LiNbWO₆(100) slab [P4̄2₁m, no. 113], 9.4 Å film / HSE06 / calculated band-gap energy: 4.43 eV
ScWN₃(001) slab [P2₁/m, no. 11], 15.0 Å film / LDA / calculated band-gap energy: 1.56 eV
V₄NiGa(100) slab [Cmmm, no. 65], 3.9 Å film / HSE06 / calculated band-gap energy: 0.00 eV
LaYbO₃ perovskite(100) slab, 6.0 Å film / PBEsol / calculated band-gap energy: 0.00 eV
Ta₈Ir(110) slab [I4/mmm, no. 139], 13.7 Å film / HSE12s / calculated band-gap energy: 0.00 eV
Sr₂Au₄SnGe₃ [P4̄m2, no. 115] / PBEsol / calculated band-gap energy: 0.00 eV
SrRu₂SiP(100) slab [I4mm, no. 107], 4.1 Å film / r2SCAN / calculated band-gap energy: 0.00 eV
Mg₅Pd₆Sn(001) slab [P2/m, no. 10], 13.2 Å film / HSE06 / calculated band-gap energy: 0.00 eV
V₄GaGe [P4/mmm, no. 123] / HSE06 / calculated band-gap energy: 0.00 eV
Sc4C2F [R-3m], (11-20) surface, 8.2 Å film / r2SCAN / calculated band-gap energy: 0.00 eV
InSnBr₃(0001) slab [R3̄, no. 148], 14.2 Å film / HSE06 / calculated band-gap energy: 3.00 eV
CaCu₄Zn₄(101) slab [I4/m, no. 87], 11.4 Å film / r2SCAN / calculated band-gap energy: 0.00 eV
La₂Rh₂Bi [P4/mbm, no. 127] / HSE06 / calculated band-gap energy: 0.00 eV
L21 ScAu₂Al(110) slab, 6.9 Å film / HSE06 / calculated band-gap energy: 0.00 eV [measured: bulk ScAu2Al (Fm-3m): band gap = 0 eV (a metal, no gap)]
V₄Rh₄Co [I4/mmm, no. 139] / HSE06 / calculated band-gap energy: 0.00 eV
HfTa₄Si₃(100) slab [I4/mcm, no. 140], 10.0 Å film / HSE12s / calculated band-gap energy: 0.00 eV
Au₅CuSn₆(112̄0) slab [P3̄1m, no. 162], 11.2 Å film / HSE06 / calculated band-gap energy: 0.00 eV
Cu2CdSiTe3S [Pc] / HSE06 / calculated band-gap energy: 1.36 eV
Sn₂NiF₆ [P3̄, no. 147] / HSE06 / calculated band-gap energy: 4.60 eV
Mn₆Fe₆CoNi₂ [Cm, no. 8] / optPBE-vdW (remark: doubtful) / calculated band-gap energy: 0.00 eV
Ti₃TaSn₂ [P3̄m1, no. 164] / HSE06 / calculated band-gap energy: 0.00 eV
Ag2ZnSnS4 [I-42m] / HSE06 / calculated band-gap energy: 1.44 eV
TlSe-type TlS / LDA / calculated band-gap energy: 0.47 eV [measured: band gap = 0.96 eV (single crystal, thermal gap from intrinsic conductivity normal to the cleavage plane)]
Al8P5As3 [Pm] / GW (G₀W₀@r²SCAN) / calculated band-gap energy: 2.13 eV
BaRu₂Ge₂(100) slab [Fddd, no. 70], 6.3 Å film / PBEsol / calculated band-gap energy: 0.00 eV
SrGeF6 [R-3m], (11-20) surface, 3.6 Å film / HSEsol / calculated band-gap energy: 8.39 eV
Cs2MgCl4 [I4/mmm], (100) surface, 5.1 Å film / PBEsol / calculated band-gap energy: 4.53 eV
NbV2W3Mo6 [Cmmm] / HSE06 / calculated band-gap energy: 0.00 eV
HgNO₃I [Pnma, no. 62], 2D form, 1 layer / HSEsol / calculated band-gap energy: 4.03 eV
MgRuIrSn(110) slab [F4̄3m, no. 216], 8.9 Å film / HSE06 / calculated band-gap energy: 0.00 eV
Cu₅Ge(100) slab [C2/m, no. 12], 11.4 Å film / r²SCAN+SOC / calculated band-gap energy: 0.00 eV
TaRh₃Co₃Al [Amm2, no. 38] / r2SCAN / calculated band-gap energy: 0.00 eV